Ga3AlN4 (space group P3m1, no. 156), +1% biaxial strain in (0001), no Poisson relaxation by LDA -> theoretical bandgap 2.4 eV; vs measured: Ga3AlN4 (alloy, P63mc): band gap = 3.95 eV (film, 106 nm, 300 K, spectroscopic ellipsometry)
Zn4Se2STe (space group Pm, no. 6), +1.5% biaxial strain in (010), no Poisson relaxation by PBE -> conduction-band effective mass 0.11 m_0
CdCo4O5 (space group Cm, no. 8) by PET-OMat-S (machine-learned potential) (remark: without LO-TO splitting) -> highest phonon wavenumber at q = 0 (without LO–TO splitting) 513 cm⁻¹
CoSi2 (space group P6/mmm, no. 191) by SCAN -> N(E) within ~0.2 eV of E_F 0.884 states/eV per atom, average band velocity magnitude at E_F 3.886 10⁵ m/s
V6GaAl5 (space group C2/m) by PET-OMAD-S (machine-learned potential) (remark: doubtful: it relaxed to a cell whose proportions differ from the given one's by over 8%) -> isotropic shear modulus μ (Hill approximation) 53.21 GPa, VRH Young's modulus 142.7 GPa
zhangpeishanite (BaFCl) by LDA -> cell volume per atom 22 Å³/atom; vs measured: volume = 23.56 Å³/atom (diffraction)
TiCoPtRu (space group Pmmm, no. 47) by PBE -> cell volume per atom 14 Å³/atom
YTaO4 (space group Cmmm) by SevenNet-l3i5 (machine-learned potential) -> cell volume per atom 14 Å³/atom; vs measured: YTaO4 (P2/c): volume = 12.21 Å³/atom (diffraction)
rock-salt AgCl, at 1 GPa by r2SCAN -> hole eff. mass (directional harmonic avg.) 0.694 m_0, T_m 605.2 K; vs measured: AgCl (Fm-3m) at ambient pressure: melting point = 455 °C, or 728 K (approximate)
monoclinic Lu2O3 (space group C2/m) by SevenNet-l3i5 (machine-learned potential) -> enthalpy of formation -3.6 eV/atom; vs measured: Lu2O3 (cubic, Ia-3): formation enthalpy = -1878.2 kJ/mol (298 K)
Cd8S5Se3 (space group P3m1) by PBEsol -> hole eff. mass (directional harmonic avg.) 0.249 m_0
In2PAs (space group Ima2, no. 46) by PBEsol -> energy difference ΔE with respect to the R3m ordered configuration -0.626 meV per atom
In2GaAlSb4 (space group Fmm2) by PBE -> unit-cell parameter a 9.103 angstrom, lattice constant b 18.20 angstrom, c-axis lattice parameter 12.83 angstrom, density 5.085 g cm⁻³, nearest-neighbor distance averaged over all atoms 2.740 angstrom
β-FeB, biaxially strained by +2.4% in the (001) plane by PBE -> cell volume per atom 8 Å³/atom; vs measured: unstrained FeB (Pnma): volume = 8.23 Å³/atom (300 K, diffraction)
Sr3Ca3Au2ZnHg (space group Amm2, no. 38), biaxially strained by +1.2% in the (001) plane by PBEsol (remark: doubtful) -> N(E) within ~0.2 eV of E_F 0.593 states/eV per atom
Li2HfWO6 (space group R3, no. 146), using the Li2TiWO6 cell parameters by vdW-DF-cx (remark: doubtful) -> conduction-band effective mass 1.69 m_0